Simulation summary

Compound, Symmetry, System, experiment, Functional, Remark, Highest-frequency Γ mode without LO–TO splitting [cm⁻¹]
Sn3Si2GeO12, P2, -, -, PET-OMAD-S (machine-learned potential), without LO-TO splitting, 994
YAlN2, P4/mmm, -, -, LDA, without LO-TO splitting, 630
2H-WSSe, P63mc, +1% biaxial strain in the (0001) plane, "WSSe (P3m1): highest zone-centre phonon 422 cm⁻¹ (film, 1 layer, 10 K, Raman)", rev-vdW-DF2, without LO-TO splitting, 405
GeSi3, Imm2, "+1.5% biaxial strain in the (010) plane, other dimensions held", "Si0.75Ge0.25 (diamond-type random alloy, Fd-3m): highest zone-centre phonon 502 cm⁻¹ (film, 300 K, Raman scattering)", Tersoff (force field), without LO-TO splitting, 507
W3VSi8, C2/m, -, -, PET-OMat-S (machine-learned potential), without LO-TO splitting, 428
Be3CuO4, Amm2, -, -, PBE, without LO-TO splitting, 828
CsCl-type ScRu, -, -1.5% uniaxial strain along [110], -, PBEsol, without LO-TO splitting, 227
AgHg2GaO4, P2/m, -, -, MACE-MPA-0 (machine-learned potential), without LO-TO splitting, 596
wurtzite aluminium antimonide, -, -, AlSb (F-43m): highest zone-centre phonon 319 cm⁻¹ (infrared reststrahlen reflectivity), PBEsol, without LO-TO splitting, 319
Sc2Se2Te, I-4m2, -, -, LDA, without LO-TO splitting, 302
β-MoSi2, P6222, +3% biaxial strain in the (0001) plane, unstrained MoSi2 (I4/mmm): highest zone-centre phonon 440 cm⁻¹ (Raman scattering), r2SCAN, without LO-TO splitting, 417
germanium, Ia-3, at 1 GPa, "Ge (diamond, Fd-3m) at ambient pressure: highest zone-centre phonon 300.7 cm⁻¹ (single crystal, 298 K, Raman scattering)", SevenNet-0 (machine-learned potential), without LO-TO splitting, 191